First-principles data

PBE gives orthorhombic ordered CdS₀.₅Se₀.₅ (Pmn2₁, #31) a calculated E_gap of 0.66 eV.
rev-vdW-DF2 predicts that ZnSnO3 (R3c) (-1.2% biaxial strain in the (0001) plane) has a cell volume per atom of 11.6 Å³ per atom.
WC gives WP (P-6m2) (-3% biaxial strain in the (0001) plane) a cell volume per atom of 13.8 Å³ per atom. Experiment gives unstrained WP (Pnma) a volume of 14.39 Å³/atom (diffraction).
r²SCAN+D3(BJ) predicts that HgCd3S2Se2 (Pmm2) has a me* of 0.08 m_0.
MACE-MPA-0 (machine-learned potential) gives monoclinic CrTi₂N₃ (C2/c, #15) a shear sound speed (polycrystalline) of 4.600 km s⁻¹ and a Debye temperature from elastic wave velocities of 730.5 K.
PBE+D3(BJ) gives SnGe3Si2N8 (Pm) (+2.4% uniaxial strain along [100]) (remark: doubtful) a mh* (harmonic average over directions) of 1.775 m_0.
PBE predicts that tetragonal CoScLiH₅ (P4/nmm, #129) (+3% biaxial strain in the (001) plane, other dimensions held) has an energy relative to the unstrained structure of 6.030 meV atom⁻¹ and a direction-averaged in-plane stress σip (positive for tension) of 3.933 GPa.
PBE predicts that tetragonal ordered AlP₀.₅As₀.₅ (P4̄m2, #115) has a calculated E_gap of 1.24 eV.
RPBE gives trigonal AlRhCu (P3m1, #156) a N(E) within ~0.2 eV of EF of 0.458 states/eV per atom and a ⟨vF⟩ of 5.578 10⁵ m/s.
PBEsol gives orthorhombic ZnB₄Ge (Pmmm, #47) (at 3 GPa) a calculated E_gap of 0.00 eV.
PBE gives SrPbRu2O6 (P4/mmm) an electron spin polarization in an energy window around EF of -2.37 %.
PBE gives RuFeSi4 (P4/mmm) a N(E) within ~0.2 eV of EF of 0.620 states/eV per atom.
LAK predicts that rhombohedral ZrHf₄C₄N (R3m, #160) has a cell volume per atom of 12.6 Å³ per atom.
PBE predicts that GaAlNP (R3m) has a lowest q = 0 optical phonon frequency ν_opt (minus sign if imaginary) of 52.74 cm-1.
Stillinger-Weber (force field) gives rhombohedral ZnCd₃S₃Se (R3m, #160) (+1.6% biaxial strain in the (10-10) plane) an energy relative to the unstrained structure of 4.925 meV atom⁻¹ and a direction-averaged in-plane stress σip (positive for tension) of 2.005 GPa.
PBE gives TaNb5N6 (P-6m2) (at 5 GPa) a cell volume per atom of 10.6 Å³ per atom.
PET-OMat-S+D3(BJ) (machine-learned potential) predicts that hexagonal InTe (indium monotelluride) (P6̄m2, #187) (-1.5% biaxial strain in the (0001) plane) has a lowest q = 0 optical phonon frequency ν_opt (minus sign if imaginary) of 18.46 cm-1.
LDA gives tetragonal BAlN₂ (P4̄m2, #115) (-1% biaxial strain in the (001) plane) a me* of 0.42 m_0.
PBEsol predicts that tetragonal AlRuCe₂O₆ (P4/mmm, #123) (at 10 GPa) has an electron spin polarization in an energy window around EF of 81.64 % and a largest local spin magnetic moment μ_spin of 0.774 μ_B.
PBE+D3(BJ) gives hexagonal ReHfS₂Se₂ (P6̄m2, #187) a cell volume per atom of 20.6 Å³ per atom.
PBEsol predicts that CaCd2Sb2 (P-3m1) has a G_VRH of 19.71 GPa, a Young's modulus (Voigt–Reuss–Hill average) of 51.73 GPa, a stiffness matrix element C11 of 85.38 GPa, a stiffness matrix element C12 of 34.60 GPa, a stiffness matrix element C13 of 26.36 GPa and a stiffness matrix element C33 of 71.44 GPa.
PBEsol predicts that tetragonal lead titanate has a mh* (harmonic average over directions) of 0.481 m_0.
PET-OMat-S (machine-learned potential) gives hexagonal Bi₃TlSc₂ (P6̄m2, #187) a formation energy per atom of -0.26 eV atom⁻¹.
rev-vdW-DF2 gives cubic SiO₂ (silica) (Fd3̄m, #227) a cell volume per atom of 17.3 Å³ per atom. In the lab, it shows a volume of 15.04 Å³/atom (diffraction).
r²SCAN gives monoclinic Bi₂Mg₂O₇ (C2/m, #12) a volumetric mass density of 5.926 g/cm^3, a mean nearest-neighbour distance of 2.014 Å, a cell parameter a of 6.819 Å, a unit cell dimension b of 9.118 Å, a unit-cell edge length c of 5.335 Å and a β (conventional cell) of 102.1 deg.
r²SCAN gives α-molybdenum disilicide a volumetric mass density of 6.293 g/cm^3, a mean nearest-neighbour distance of 2.585 Å, a cell parameter a of 3.204 Å, a unit-cell edge length c of 7.820 Å and a shortest Mo–X distance (X any atom) of 2.606 Å. In experiments on it, the density is 6.29 g/cm³ (X-ray density) and a = 3.203, c = 7.887 Å (MoSi2 type).
PET-OMat-S (machine-learned potential) predicts that monoclinic ordered Sc₀.₇₅In₀.₂₅N (C2/m, #12) (+2.25% biaxial strain in the (001) plane) has a cell volume per atom of 12.3 Å³ per atom.
PBE gives tetragonal TaRuCa₂O₆ (I4/m, #87) a formation energy per atom of -2.43 eV atom⁻¹.
PBE predicts that quartz-type germanium dioxide (+1.5% uniaxial strain along [11-20], other dimensions held) has a calculated minimum direct energy gap of 3.282 eV. When unstrained GeO2 (hexagonal, quartz type, P3121) is measured, the band gap is 6.6 eV.
LDA gives tetragonal TaBiPb₂O₆ (P4/mmm, #123) a N(E) within ~0.2 eV of EF of 0.216 states/eV per atom.
PBE predicts that rhombohedral MgGeO₃ (magnesium metagermanate) (R32, #155) (at 8 GPa) has a cell parameter a of 4.990 Å, a unit-cell edge length c of 13.32 Å, a volumetric mass density of 5.027 g/cm^3, a mean nearest-neighbour distance of 1.929 Å, a d_min(Mg–first shell) of 1.966 Å and a longest Mg bond length in the first coordination shell of 2.159 Å. As measured, MgGeO3 (ilmenite, R-3) at ambient pressure has a density of 4.97 g/cm³.
PBE+U predicts that orthorhombic Ru₂GdB₂ (Fddd, #70) has a net spin moment of 1.41 μB per atom.